Simulation summary

- Sr<sub>3</sub>CaSe<sub>4</sub> in Cmmm: r²SCAN hole mass (harmonic mean over directions) 0.458 m_e
- Sn<sub>2</sub>SSe<sub>3</sub> in P-3m1, P-3m1-ordered, unlike-pair fraction 12%: PET-OMat-S (machine-learned potential) (remark: doubtful: it includes the strain energy of another functional's geometry) energy relative to the P3m1 order -0.793 meV/atom
- Ta<sub>2</sub>NbVO<sub>10</sub> in Pm, +1.5% uniaxial strain parallel to [001]: GGA-PBE volume 14 Å³/atom
- wurtzite SiGe in P63mc, -1.5% uniaxial strain along [1-100]: GW (G0W0@PBE) calculated smallest direct gap 0.933 eV
- Cd<sub>3</sub>PAs in P-6m2: GGA-PBEsol formation energy 0.0 eV/atom
- Zn<sub>2</sub>AgBiO<sub>4</sub> in Pmc2<sub>1</sub>, biaxially strained by +1.5% in the (001) plane: GGA-PBEsol lattice constant a 3.107 Å, lattice constant b 11.62 Å, lattice constant c 6.104 Å, density 7.714 g/cm³, mean distance to the nearest neighbour 2.059 Å, shortest distance from O to its first shell of neighbours 2.024 Å
- PbSrSn<sub>2</sub>O<sub>6</sub> in P4/mmm: MACE-MPA-0 (machine-learned potential) bulk modulus 141 GPa
- TiNbCo<sub>6</sub> in P4/mmm: SevenNet-l3i5 (machine-learned potential) (remark: without LO-TO splitting) highest zone-center phonon frequency 249 cm-1
- zirconium triselenide, ultrathin sheet, ε<sub>biax</sub> = +0.8% in plane: GGA-PBEsol mean distance to the nearest neighbour 2.551 Å, height between the outermost atoms 6.118 Å, shortest distance from Zr to its first shell of neighbours 2.728 Å, longest distance from Zr to its first shell of neighbours 2.858 Å
- elpasolite cesium sodium yttrium chloride: WC (remark: doubtful) hole mass (harmonic mean over directions) 1.661 m_e
- cubic strontium nickel molybdate, biaxially strained by +2% in the (001) plane: GGA-PBEsol calculated band gap 0.4 eV; vs lab value: Sr2NiMoO6 (I4/m): band gap = 2.1 eV (nanostructure, optical absorption)
- Li2InN in Cmcm: PET-MAD-S 1.6 (machine-learned potential) (remark: doubtful: it relaxed to a cell whose proportions differ from the given one's by over 8%) volume 13 Å³/atom
- Hf<sub>4</sub>Al<sub>2</sub>CN in P-3m1: GGA-PBE volume 16 Å³/atom
- HfSi<sub>5</sub>N<sub>8</sub> in Pm, in the GeSi<sub>5</sub>N<sub>8</sub> lattice: GFN1-xTB (tight binding) (remark: doubtful) mean electron effective mass 8.19 m_e
- rocksalt zirconium nitride in Fm-3m: SCAN density of states within about 0.2 eV of the Fermi level 0.318 states/eV per atom, mean Fermi velocity 10.62 10⁵ m/s
- GeC<sub>4</sub>Si<sub>3</sub> in P3m1, external pressure of 10 GPa: GFN1-xTB (tight binding) calculated band gap 1.5 eV